Crystal & Space group & System & Method & Calculated energy gap [eV] & observed \\
\hline
cubic CsMnF3 & Pm-3m & - & WC & 3.0 & - \\
ZrNbO4 & P4/mmm & under uniaxial strain of +2.4% in the [001] direction, other dimensions fixed & LDA & 0.0 & - \\
Hf3Ni & P6_3/mmc & pressurized to 5 GPa & PBE & 0.0 & - \\
wurtzite ZnSe & - & - & HSE06 & 2.6 & band gap = 2.8 eV (wurtzite, 0 K, direct) \\
MoMn6Co & P-6m2 & - & PBE & 0.0 & - \\
Ti2AgN2 & P4mm & at 10 GPa & PBEsol & 0.0 & - \\
Pd3Cu & I4/mmm & - & PBE & 0.0 & - \\
GaAl2N3 & Cm & Cm site ordering, fraction of unlike pairs = 44% & PBE+D3 & 3.4 & GaAl2N3 (alloy, P63mc): band gap = 4.87 eV (film, optical transmittance and reflectance) \\
Ba2SbNbS6 & P-3m1 & in the Ba2SbNbSe6 lattice & HSE06 & 0.9 & - \\
ordered PtS0.25Se1.25Te0.5 & P3m1 & - & PBE+D3(BJ) & 0.0 & - \\
MoS2 & - & sheet, on the lattice of MoSe2 & HSE03 & 1.3 & - \\
pyrochlore La2Ti2O7 & Fd-3m & - & HSE06 & 4.5 & La2Ti2O7 (P21): optical gap = 4.05 eV (from a Tauc plot, at an unstated temperature, by diffuse reflectance, on a powder) \\
HfZr2WC4 & Cm & - & PBE & 0.0 & - \\
VPtNi & Imm2 & +2% [100] uniaxial strain & PBE & 0.0 & - \\
BaCaLuAsO6 & F-43m & - & HSE06@PBE & 4.8 & - \\
GeSSe & - & sheet, in-plane strain: +0.8%, biaxial & RPBE+D3 & 0.2 & - \\